First-principles data

formula  space group  system  theory  remark  result  expt.
InGa4P5  Cm  neutral v_Ga (site 3 of 4), 30-atom cell  PBEsol  -  mean radial displacement of the defect's first coordination shell (positive outward) -0.157 Å; maximum host-atom displacement Δr_max 0.221 Å  -
tetragonal FeTe  P4/nmm  ultrathin sheet, 1 layer  PBE+D3(BJ)  doubtful  D(E) averaged from about 0.2 eV below to about 0.2 eV above EF 0.454 states/eV per atom; near-EF spin polarization -7.20 %  -
orthorhombic MnP  -  (001) surface plane, 5.8 Å film  PET-OMat-S (machine-learned potential)  -  surface energy per unit area 1.84 J/m2  -
Cd6Te5Se  Cm  -  PBEsol  -  theoretical energy band gap 0.51 eV  -
cubic BaZrO3  -  neutral v_Zr, 40-atom cell  PBE  doubtful: the moment doesn't fit the electron count, so bands are partly filled on this k-mesh  theoretical largest Eg near the Fermi energy 2.908 eV; theoretical energy of the lowest unoccupied state relative to the highest occupied state 0.000 eV  undoped BaZrO3 (Pm-3m): band gap 4.97 eV (powder, 295 K, diffuse reflectance)
GaInAs2  P3m1  Zn_In (site 1 of 2), 1 in 8  PBE  doubtful: it includes the strain energy of another functional's geometry  substitution energy E_sub 0.26 eV  -
LaB6  Pm-3m  (110) surface plane, 11.7 Å film  r2SCAN  -  D(E) averaged from about 0.2 eV below to about 0.2 eV above EF 0.197 states/eV per atom  -
ZrSi2  Fddd  -  PBE  -  D(E) averaged from about 0.2 eV below to about 0.2 eV above EF 0.331 states/eV per atom  -